Calculated properties

formula, symmetry, measured, functional, volume [Å³/atom]
marshite (copper(I) iodide), -, volume 27.74 Å³/atom (diffraction), r2SCAN, 27.3
Fe9Al2In10, C2, -, PET-OMat-S (machine-learned potential), 17.3
SrCa2Al, P4mm, -, SevenNet-0 (machine-learned potential), 37.2
dinickel silicide (Ni2Si), I4/mmm, Ni2Si (P63/mmc): volume 10.51 Å³/atom (diffraction), r2SCAN+rVV10, 12.1
Bi2Sb2STe5, P2/m, -, r2SCAN+D3(BJ), 32.3
CaBiSbO4, Cm, -, PBEsol, 16.5
Nb7WCo16, P-43m, -, PBEsol, 12.2
Pt3Pb7, Im-3m, -, r2SCAN, 25.5